First-principles data

compound, symmetry, case, method, remark, result, measured
Ba2 O1 S1, "P4/mmm, tetragonal", -, vdW-DF-C09, -, volume 27.2 Å³/atom, -
As4 Ga3 P2 Sb3, "Cm, monoclinic", -, PBEsol, -, formation energy -0.06 eV per atom, -
indium gallium aluminum phosphide In2GaAl2P5, "R3m, rhombohedral", uniaxially strained by +2.4% along [1-100], PBEsol, -, E_strain 4.244 meV per atom; uniaxial stress (tension positive) 2.562 GPa, -
lanthanum lithium aluminum oxide LaLi2AlO4, "C2/m, monoclinic", at a pressure of 10 GPa, PBEsol, -, computed direct band gap 2.620 eV, -
zinc vanadium iron oxide Zn2V3FeO8, "C2/m, monoclinic", -, r2SCAN, -, net magnetization 0.21 μ_B/atom, -
hafnium zirconium oxide HfZrO4, "P21/c, monoclinic", -, PBEsol, -, computed direct band gap 3.675 eV, -
Bi2Sb2S3Se3, R3m, at 4 GPa, HSE03, -, computed band-gap energy 0.33 eV, -
SiC, Pmma, -, r²SCAN+D3(BJ), -, computed band-gap energy 0.00 eV, "SiC (hexagonal, P63mc): band gap 3.26 eV"
indium gallium aluminum oxide InGa2AlO6, "R3, rhombohedral", uniaxially strained by -0.5% along [1-100], HSE06@PBE, -, computed direct band gap 4.569 eV, -
Mn3Rh3Sn2, P4mm, -, LDA (VWN), -, electronic DOS in a window of about ±0.2 eV centered on the Fermi energy 1.024 states/eV per atom; near-EF spin polarization -0.38 %; maximum local spin moment 2.826 μ_B, -
Ge2 Pb1 Si1, "R3m, rhombohedral", uniaxially strained by +1.6% along [0001], PBE, -, average transverse strain -0.328 %, -
scandium cobalt germanide Sc3Co2Ge3, "Cmcm, orthorhombic", -, r2SCAN, -, cell length a 4.009 Å; b-axis lattice constant 9.853 Å; length of lattice vector c 13.22 Å; crystal density 5.986 g cm⁻³; average nearest-neighbor distance 2.509 Å; shortest Ge–neighbor distance in the first coordination shell 2.304 Å, "a = 4.078, b = 9.93, c = 13.243 Å (diffraction, on the paper's own axes)"
NaFeTi2O6, P4mm, -, PBE+U, -, maximum local spin moment 4.190 μ_B, -
O8 Si3 Sn1, "P2/m, monoclinic", uniaxially strained by -0.75% along [001], r2SCAN, -, volume 8.8 Å³/atom, -
Ge1 Te1, "P63/mmc, hexagonal", -, rVV10, -, crystal density 5.761 g cm⁻³; average nearest-neighbor distance 3.070 Å; cell length a 4.247 Å; length of lattice vector c 7.390 Å; shortest distance between germanium and a neighbouring atom 3.070 Å, Ge1 Te1 (R3m): density 6.14 g/cm³
bismuth ruthenium iron oxide Bi2RuFeO6, "R3, rhombohedral", uniaxially strained by -1.6% along [0001], PBE, doubtful, near-EF spin polarization 28.40 %; E_strain -2.643 meV per atom, -